Q: What does r²SCAN give for phosgenite-type Pb₂CO₃Br₂ (P = 5 GPa)?
A: The volume strain εV is -8.602 %.

Q: What does r²SCAN give for ordered Mg₂Ge₀.₅Si₀.₅O₄ (P3m1, #156)?
A: The E_f is -2.80 eV per atom.

Q: What does GGA-PBEsol give for ordered Zr₀.₅Ti₀.₅Ge (Pmmn, #59) (P = 6 GPa)?
A: The atomic volume is 16.4 Å³ per atom.

Task: estimate the PET-OMat-S (machine-learned potential) result for VN (P63/mmc).
Answer: lowest optical phonon frequency at Γ (imaginary shown as negative) 232.8 cm-1

Q: What does GGA-PBEsol give for Tl₃GeF₇ (P4/mbm, #127) ((001) in-plane biaxial strain of +0.8%)?
A: The atomic volume is 17.1 Å³ per atom.

Q: What does PBE0@PBE give for CsReN2F2 (C2/c) (+2% uniaxial strain along [100])?
A: The theoretical energy band gap is 2.66 eV.

Q: What does GGA-PBE give for ordered Cd₀.₅Zn₀.₅P₂ (F222, #22) (in the unit cell of CdZnAs₄)?
A: The bulk elastic modulus is 22 GPa.

Task: estimate the PET-OMat-S (machine-learned potential) result for ordered CdTe₀.₅Se₀.₅ (P4̄m2, #115) ((110) in-plane biaxial strain of -1.2%).
Answer: atomic volume 32.8 Å³ per atom

Q: What does EAM (force field) give for PdAuPb4 (I422) (+2.4% biaxial strain in the (001) plane, other dimensions held) (remark: doubtful: it relaxed to a cell whose proportions differ from the given one's by over 8%)?
A: The elastic strain energy is 9.920 meV per atom and the avg. in-plane stress (+ = tension) is 2.446 GPa.

Q: What does MACE-MPA-0 (machine-learned potential) give for Ta₂HfN₃ (P6̄, #174)?
A: The atomic volume is 11.7 Å³ per atom.

Task: estimate the GFN1-xTB (tight binding) result for zinc-blende InP (F4̄3m, #216) (-2% [110] uniaxial strain).
Answer: lowest optical phonon frequency at Γ (imaginary shown as negative) 334.6 cm-1

Q: What does PET-OMat-S (machine-learned potential) give for ordered GaP₀.₂As₀.₈ (R3m, #160) ((0001) in-plane biaxial strain of +1.5%)?
A: The elastic strain energy is 4.614 meV per atom and the avg. in-plane stress (+ = tension) is 2.059 GPa.

Task: estimate the optB88-vdW result for TaW2MoS8 (Pmm2).
Answer: DOS within ~0.4 eV of EF 0.276 states/eV per atom

Q: What does DFT-LDA give for ordered In₀.₇₅Ga₀.₂₅Se₀.₇₅S₀.₂₅ (P3m1, #156)?
A: The E_f is -0.54 eV per atom.

Q: What does PET-MAD-S 1.6 (machine-learned potential) give for TiSi2N4 (R3m)?
A: The atomic volume is 9.2 Å³ per atom.

Q: What does PET-OMat-S (machine-learned potential) give for RbKS3 (Cmc21)?
A: The atomic volume is 30.1 Å³ per atom.

Task: estimate the GGA-PBEsol result for ZrSiO₄ (Fmmm, #69).
Answer: density 2.126 g/cc, average nearest-neighbor distance ⟨dNN⟩ 1.728 Å, a 5.561 Å, unit-cell parameter b 13.59 Å, cell length c 15.16 Å and average nearest-neighbor distance at the 4-coordinate Zr site 1.941 Å
As measured, ZrSiO4 (phase not stated) has a density of 4.6 g/cm³ (tetragonal).

Task: estimate the PET-OMAD-S (machine-learned potential) result for KNaAl2Te4 (I422) (+1.5% uniaxial strain along [001]).
Answer: lowest optical phonon frequency at Γ (imaginary shown as negative) 51.37 cm-1

Task: estimate the GGA-PBEsol result for ordered MgScAl₀.₅Ga₀.₅O₄ (Pm, #6).
Answer: average electron effective mass 0.44 m_0

Task: estimate the PBE+U result for Eu₅Ga₂Al₃Sn (P6̄m2, #187).
Answer: total magnetic moment per atom 0.00 μB/atom

Q: What does GGA-PBEsol give for GaAlAs2 (Cm) (+2% biaxial strain in the (001) plane)?
A: The mh* (harmonic average over directions) is 0.157 m_0, the elastic strain energy is 7.078 meV per atom and the avg. in-plane stress (+ = tension) is 2.429 GPa.

Q: What does GGA-PBE give for CoNi₂Sn₆ (I4/mmm, #139) (remark: doubtful: it includes the strain energy of another functional's geometry)?
A: The E_f is -0.01 eV per atom.

Q: What does DFT-LDA give for In₃BP₄ (P4̄3m, #215)?
A: The mh* (harmonic average over directions) is 0.450 m_0.

Q: What does SevenNet-l3i5 (machine-learned potential) give for CO₂ (P4₂/mnm, #136)?
A: The atomic volume is 10.5 Å³ per atom.
Measurements on CO2 (Pa-3) find a volume of 14.82 Å³/atom (150 K, diffraction).